{"compound": "(110)-oriented CsCdAlAs2 surface", "space_group": "Pnma", "method": "r²SCAN+rVV10", "γ_surf [J m-2]": 0.60}
{"compound": "Sc6O5", "space_group": "C2/m", "method": "DFT (PBEsol)", "density ρ [g cm⁻³]": 4.47, "decomposition energy (negative if stable) [meV atom⁻¹]": -3, "density of states at the Fermi energy [per eV per atom]": 0.44}
{"compound": "Mo2Os2N", "space_group": "R-3m", "method": "vdW-DF-cx", "E_f [eV atom⁻¹]": -0.27}
{"compound": "β-FeP4", "space_group": "C2/c", "method": "r2SCAN meta-GGA", "volume per atom [Å³ per atom]": 14.5, "measured": "volume 14.55 Å³/atom (diffraction)"}
{"compound": "MgSiTe3", "space_group": "R-3", "method": "r²SCAN+rVV10", "volume per atom [Å³ per atom]": 29.8}
{"compound": "Cr2MoO6", "space_group": "P42/mnm", "method": "HSE06, on the structure from r²SCAN+U, of the electrons alone, at long wavelengths", "refractive index n (HSE06)": 2.550, "optical birefringence from the HSE06 hybrid functional": 0.156}
{"compound": "(10-11)-oriented Bi3V3O11 surface", "space_group": "R-3", "method": "r2SCAN meta-GGA", "remark": "may be polar", "γ_surf [J m-2]": 0.55}
{"compound": "Er3BiMgSe3", "space_group": "Pm-3m", "method": "r²SCAN+rVV10", "density ρ [g cm⁻³]": 8.15, "decomposition energy (negative if stable) [meV atom⁻¹]": 150, "density of states at the Fermi energy [per eV per atom]": 0.34}
{"compound": "(331)-oriented RbAsCl6 surface", "space_group": "F-43m", "method": "r²SCAN+rVV10", "γ_surf [J m-2]": 0.15}
{"compound": "MgTlBi", "space_group": "P4/nmm", "method": "r²SCAN+rVV10", "remark": "without spin-orbit coupling", "theoretical VBM–CBM gap [eV]": 0.17}
{"compound": "FeCoSi2", "space_group": "R3", "method": "r²SCAN+DMFT at 600 K with a fixed double counting, paramagnetic, from the conductivity under 0.5 eV", "plasma energy from the DMFT conductivity integrated up to 0.5 eV [eV]": 2.36}
{"compound": "BeGaBO4", "space_group": "I-4", "method": "r2SCAN meta-GGA", "E_f [eV atom⁻¹]": -2.38}
{"compound": "MgZn2N2", "space_group": "P-3m1", "method": "Boltzmann equation in r²SCAN", "orientation-averaged phonon thermal conductivity at 300 K from r²SCAN Boltzmann transport calculations [W/m-K]": 3.66, "lattice thermal conductivity along the least conductive direction at 300 K (BTE, r2SCAN) [W/m-K]": 3.60, "r2SCAN Boltzmann-transport lattice thermal conductivity anisotropy (highest/lowest direction) at 300 K": 1.05, "average relative linewidth ⟨Γ/ω⟩ at 300 K from the r2SCAN phonon Boltzmann equation [%]": 7.86, "Wigner coherence term as a fraction of the total lattice thermal conductivity at 300 K (r2SCAN, Boltzmann transport) [%]": 13.98}
{"compound": "YMg9", "space_group": "Cmmm", "method": "r2SCAN meta-GGA", "compression modulus [GPa]": 40}
{"compound": "Pd7AuGe", "space_group": "Imm2", "method": "r²SCAN, from the Fermi surface", "direction-averaged plasma frequency [eV]": 4.85}
{"compound": "RbAsS2", "space_group": "C2/c", "method": "r²SCAN+rVV10", "theoretical VBM–CBM gap [eV]": 2.30}
{"compound": "Pb4Zr3TiO12", "space_group": "Pm", "method": "r²SCANh", "theoretical fundamental gap including spin–orbit effects [eV]": 3.69, "density ρ [g cm⁻³]": 7.90, "decomposition energy (negative if stable) [meV atom⁻¹]": 35}
{"compound": "Hg2NbSbO6", "space_group": "C2", "method": "HSE06 hybrid DFT", "volume per atom [Å³ per atom]": 18.1}
{"compound": "In2Sb4Te", "space_group": "R-3m", "method": "r2SCAN meta-GGA", "density ρ [g cm⁻³]": 6.51, "decomposition energy (negative if stable) [meV atom⁻¹]": 82, "density of states at the Fermi energy [per eV per atom]": 0.21}
{"compound": "(110)-oriented Cu3Ge surface", "space_group": "Fm-3m", "method": "r2SCAN meta-GGA", "WF [eV]": 4.78, "measured": "Cu3Ge (Pmmn): work function 4.47 eV (epitaxial film on sapphire, average value, Kelvin probe force microscopy)"}
{"compound": "CoSc2Ta3O6F12", "space_group": "P-3", "method": "r²SCAN+rVV10", "volume per atom [Å³ per atom]": 13.7}
{"compound": "RbAlSn2Ge3", "space_group": "P42/mmc", "method": "r2SCAN meta-GGA", "net magnetization [μB per atom]": 0.00}
{"compound": "ZnBe3Se4", "space_group": "I-42m", "system": "carriers: holes", "method": "full matrix elements in PBEsol, on HSE06's bands", "mobility of holes computed using the full matrix elements [cm²/(V s)]": 140}
{"compound": "Hf5Si3B", "space_group": "P63/mcm", "system": "(21-30) surface", "method": "DFT (PBEsol)", "WF [eV]": 4.43}
{"compound": "Tl5TiF9", "space_group": "Pmc21", "system": "(120) surface", "method": "r2SCAN meta-GGA", "remark": "perhaps lowered by a distortion", "γ_surf [J m-2]": 0.18}
{"compound": "Co2BC", "space_group": "Amm2", "method": "r2SCAN meta-GGA", "volume per atom [Å³ per atom]": 7.8}
{"compound": "Co2Al4O9", "space_group": "C2/m", "method": "Boltzmann equation in r²SCAN", "Wigner coherence term as a fraction of the total lattice thermal conductivity at 300 K (r2SCAN, Boltzmann transport) [%]": 2.00, "r2SCAN Boltzmann-transport lattice thermal conductivity anisotropy (highest/lowest direction) at 300 K": 1.69, "lattice thermal conductivity along the least conductive direction at 300 K (r2SCAN) [W/m-K]": 34.0, "average relative linewidth ⟨Γ/ω⟩ at 300 K from the r2SCAN phonon Boltzmann equation [%]": 0.40, "orientation-averaged phonon thermal conductivity at 300 K from r²SCAN Boltzmann transport calculations [W/m-K]": 45.49}
{"compound": "LiMgMn2GeAs", "space_group": "P4mm", "system": "double counting: fixed, bands: r2scan, kelvin: 600, wavelength: 5000", "method": "r²SCAN+DMFT at 600 K with no U on the anions and a fixed double counting", "Eg from paramagnetic DMFT optics [eV]": 0.0, "DMFT reflectance at 5000 nm [%]": 71, "DMFT-calculated linear absorption coefficient for 5000 nm light [per μm]": 15.2, "optical spectral weight ratio SW_DMFT/SW_band (0.5 eV cutoff) [%]": 73, "DMFT solar absorptance of a flat surface [%]": 54, "DMFT luminous transmittance of a 10 nm thick metallic film [%]": 35}
{"compound": "La2Be3SiB4O14", "space_group": "P1", "method": "r2SCAN meta-GGA", "density ρ [g cm⁻³]": 4.63, "decomposition energy (negative if stable) [meV atom⁻¹]": 26, "cohesive energy of the solid [eV atom⁻¹]": 6.73}
{"compound": "VWO4", "space_group": "Cmmm", "method": "r²SCAN+U", "lowest energy among non-FM spin configurations, referenced to FM [meV per magnetic atom]": 2}
{"compound": "Mg3Ga2Te4", "space_group": "I41/amd", "method": "an independent-particle absorption spectrum (r²SCAN+rVV10, shifted to HSE06's gap)", "theoretical absorption onset offset E_onset − Eg [eV]": 0.57, "birefringence at 589 nm": 0.110, "RI at 589 nm": 2.92}
{"compound": "Ge2Nb2N5", "space_group": "P63/mmc", "method": "r2SCAN meta-GGA", "volume per atom [Å³ per atom]": 11.6}